Calculated properties

formula & space group & system & functional & remark & result & expt. \\
\hline
Ti$_{6}$CN$_{5}$ & No. 10 & under +2.25% shear between [010] and [100] & DFT (PBEsol) & - & mean density of states in a window of roughly ±0.4 eV centred on E$_{F}$ 0.376 states/eV per atom; E$_{strain}$ 3.093 meV/atom; τ 4.647 GPa & - \\
Sr2HfRuO6 & C2/m & - & DFT (PBEsol) & - & formation enthalpy -2.71 eV atom⁻¹ & - \\
FeCu & No. 187 & (10$\bar{1}$0) in-plane biaxial strain of -3% & DFT (PBEsol) & - & magnetization M 1.16 Bohr magnetons per atom & unstrained FeCu (alloy, Fm-3m): saturation moment per atom = 1.162 μB (0 K, saturation magnetization) \\
VKRb$_{2}$F$_{6}$ & No. 225 & - & DFT (PBE) & - & volume 17.9 Å³ per atom & volume = 17.36 Å³/atom (diffraction) \\
SiSn & No. 51 & -3.6% (100) biaxial strain, out-of-plane dimension fixed & DFT (PBEsol) & without LO-TO splitting & ω$_{max}$(Γ) 445 cm-1 & - \\
SnTaS$_{4}$ & - & 2D sheet & DFT (PBEsol) & - & lowest optical phonon frequency at Γ (imaginary shown as negative) 14.71 cm-1 & - \\
alpha-calcium hydride & - & - & optB88-vdW & - & m$_{e}$* 0.76 m0 & - \\
PdIn & Pm-3m & - & DFT (PBE) & - & volumetric mass density 10.16 g cm⁻³; mean NN distance 2.864 angstrom; lattice constant a 3.306 angstrom; mean distance d$_{avg}$ of the 8 nearest atoms from the Pd site 2.864 angstrom & a = 3.249 Å (B2) \\
Co$_{4}$Fe & No. 139 & uniaxial strain ε = +1% along [100] & DFT-LDA & - & magnetization M 1.73 Bohr magnetons per atom & unstrained Fe0.2Co0.8 (alloy): saturation moment per atom = 1.95 μB \\
TiGe & No. 129 & - & vdW-DF2 & - & total density of states (TDOS) at E$_{F}$ 0.618 states/eV per atom; mean carrier speed at the Fermi energy 4.415 10⁵ m/s & - \\
cubic vanadium monocarbide & - & under 5 GPa & GFN1-xTB (tight binding) & - & volume 8.6 Å³ per atom & VC (Fm-3m) at ambient pressure: volume = 9.14 Å³/atom (diffraction) \\
PdNiGe2 & Pmn21 & +1.2% uniaxial strain along [010] & DFT (PBEsol) & - & distance from Ge to its farthest first-shell neighbor 2.893 angstrom; avg. transverse strain ε$_{T}$ -0.475 % & - \\
yttrium tantalate (YTaO$_{4}$) & No. 4 & (001) in-plane biaxial strain of +2% & DFT (PBEsol) & - & harmonic mean of the directional hole effective masses 2.381 m0; avg. in-plane stress (+ = tension) 6.882 GPa & - \\
divanadium carbide (V$_{2}$C) & No. 227 & - & DFT (PBEsol) & - & mean density of states in a window of roughly ±0.4 eV centred on E$_{F}$ 0.935 states/eV per atom & - \\
HgCaAs & No. 194 & - & r2SCAN meta-GGA & doubtful & mean density of states in a window of roughly ±0.2 eV centred on E$_{F}$ 0.376 states/eV per atom & - \\
SrZrNi4Si4 & P4mm & - & DFT (PBE) & - & volume 15.2 Å³ per atom & - \\
NbTaScYO$_{8}$ & No. 3 & - & HSEsol & - & calculated energy gap 5.18 eV & - \\
magnesium orthosilicate (Mg$_{2}$SiO$_{4}$) & No. 186 & - & MACE-MPA-0 (machine-learned potential) & - & volume 11.0 Å³ per atom & Mg2SiO4 (Pnma): volume = 10.34 Å³/atom (diffraction) \\
TiY$_{3}$O$_{6}$ & No. 189 & (0001) in-plane biaxial strain of +1% & r2SCAN meta-GGA & - & magnetization M 0.08 Bohr magnetons per atom & - \\
Se & P3121 & - & SCAN & - & harmonic mean of the directional hole effective masses 0.244 m0 & hole mass = 1.4 m_e (trigonal, density-of-states) \\
VBiS$_{4}$ & No. 10 & uniaxial strain ε = +0.75% along [010] & PBE+D3(BJ) & - & lattice constant a 5.255 angstrom; lattice parameter b 3.532 angstrom; length of lattice vector c 6.569 angstrom; volumetric mass density 5.295 g cm⁻³; mean NN distance 2.420 angstrom; shortest bond length from Bi to its first coordination sphere 2.719 angstrom & - \\
AlGaN$_{2}$ & No. 156 & - & CHGNet 0.3.0 (machine-learned potential) & - & volume 11.2 Å³ per atom & - \\
B2 HfCo & Pm-3m & - & r2SCAN meta-GGA & - & volume 15.8 Å³ per atom & volume = 15.84 Å³/atom (diffraction) \\
MoReSe4 & - & sheet & r2SCAN meta-GGA & - & electron work function 4.47 eV & - \\